- tetragonal MoB: LDA enthalpy of formation -0.6 eV per atom [experiment: formation enthalpy = -104 kJ/mol (at 298 K)]
- BiSbTe3 (P2/m), sheet, 1 layer: PBE+D3(BJ) enthalpy of formation -0.1 eV per atom
- rhombohedral Mn2SbPSe6 (R3, No. 146), freestanding sheet, 1-layer slab: r²SCAN (remark: doubtful: it includes the strain energy of another functional's geometry) enthalpy of formation -0.4 eV per atom
- rhombohedral PbCdTe2 (lead cadmium telluride) (R-3m, No. 166): MACE-MPA-0 (machine-learned potential) enthalpy of formation -0.4 eV per atom
- cubic W3Re intermetallic (Pm-3n, No. 223): GGA-PBE enthalpy of formation 0.0 eV per atom
- orthorhombic Pd2InSb (palladium indium antimonide) (Pmn21, No. 31): GGA-PBE (remark: doubtful: it includes the strain energy of another functional's geometry) enthalpy of formation -0.4 eV per atom
- 2H-SnS2 (P-3m1), sheet, 1 layer: LDA (remark: doubtful: it includes the strain energy of another functional's geometry) enthalpy of formation -0.5 eV per atom
- tetragonal ordered In0.2Ga0.8As0.2P0.8 (I-4, No. 82): r²SCAN (remark: doubtful: it includes the strain energy of another functional's geometry) enthalpy of formation -0.5 eV per atom
- Li2ClF (P4/mmm): LDA enthalpy of formation -2.4 eV per atom
- tetragonal La2Sb (lanthanum antimonide) (I4/mmm, No. 139): GGA-PBE enthalpy of formation -0.9 eV per atom [experiment: formation enthalpy = -293.8 kJ/mol (300 K, direct-reaction isoperibol calorimetry)]
- monoclinic Hf5ZrN6 (hafnium zirconium nitride) (C2/m, No. 12): GGA-PBE (remark: doubtful: it includes the strain energy of another functional's geometry) enthalpy of formation -1.9 eV per atom
- rhombohedral Fe2Sc3InS8 (iron scandium indium sulfide) (R-3m, No. 166): GGA-PBEsol (remark: doubtful: it includes the strain energy of another functional's geometry) enthalpy of formation -1.2 eV per atom
- Zn2CdF2Br4 (I4/mmm): LDA enthalpy of formation -1.4 eV per atom
- tetragonal TaWO4 (tantalum tungsten oxide) (P-421m, No. 113): GGA-PBEsol enthalpy of formation -2.3 eV per atom
- InSc2AlO6 (R3): GGA-PBE (remark: doubtful: it includes the strain energy of another functional's geometry) enthalpy of formation -2.8 eV per atom
- orthorhombic ordered Sn0.25Si0.5Ge0.25 (Fmm2, No. 42): GGA-PBE enthalpy of formation 0.2 eV per atom
- rhombohedral ordered Mg0.5Zn0.5Ga0.5Al1.5O4 (R3m, No. 160): GGA-PBEsol enthalpy of formation -2.7 eV per atom
- monoclinic ordered MgW0.5Mo0.5O4 (C2, No. 5): RPBE (remark: doubtful: it includes the strain energy of another functional's geometry) enthalpy of formation -2.2 eV per atom
- Sb2SeSI2 (Pmn21): PBE+D3(BJ) (remark: doubtful: it includes the strain energy of another functional's geometry) enthalpy of formation -0.5 eV per atom
- monoclinic BiSbSeTe2 (C2/m, No. 12), freestanding sheet, 1-layer slab: PBE+D3(BJ) enthalpy of formation -0.2 eV per atom
- corundum-type In2O3 (R-3c): rev-vdW-DF2 (remark: doubtful: it includes the strain energy of another functional's geometry) enthalpy of formation -1.7 eV per atom [experiment: formation enthalpy = -925.92 kJ/mol (α, 298 K)]
- orthorhombic Cs2AgAuI3Cl3 (Fmm2, No. 42): MACE-MPA-0+D3(BJ) (machine-learned potential) enthalpy of formation -1.1 eV per atom
- trigonal TaCo2Cu intermetallic (P3m1, No. 156): GGA-PBE (remark: doubtful: it includes the strain energy of another functional's geometry) enthalpy of formation 0.3 eV per atom
- monoclinic Pb3SiSn4 (Cm, No. 8): vdW-DF-C09 enthalpy of formation 0.2 eV per atom
- trigonal HfNbAlC (hafnium niobium aluminum carbide) (P-3m1, No. 164): GGA-PBEsol (remark: doubtful: it includes the strain energy of another functional's geometry) enthalpy of formation -0.7 eV per atom
- orthorhombic MgZnSiO4 (Imma, No. 74): GGA-PBEsol enthalpy of formation -2.5 eV per atom
- Cs2SiCl5F (I4mm): LDA enthalpy of formation -2.1 eV per atom
- orthorhombic ordered Zn0.5Cd0.5Se0.5S0.25Te0.25 (Pmm2, No. 25): PBEsol+D3(BJ) (remark: doubtful: it includes the strain energy of another functional's geometry) enthalpy of formation -0.5 eV per atom
- InGa2Al2As5 (Cm): LDA enthalpy of formation -0.4 eV per atom
- orthorhombic YCo3Ni2 intermetallic (Cmmm, No. 65): r²SCAN (remark: doubtful: it includes the strain energy of another functional's geometry) enthalpy of formation -0.2 eV per atom
- monoclinic BaC2N2S2 (C2/c, No. 15): SCAN (remark: doubtful: it includes the strain energy of another functional's geometry) enthalpy of formation -0.6 eV per atom
- thenardite (Na2SO4): LDA enthalpy of formation -2.1 eV per atom [experiment: formation enthalpy = -1384.5 kJ/mol (298 K)]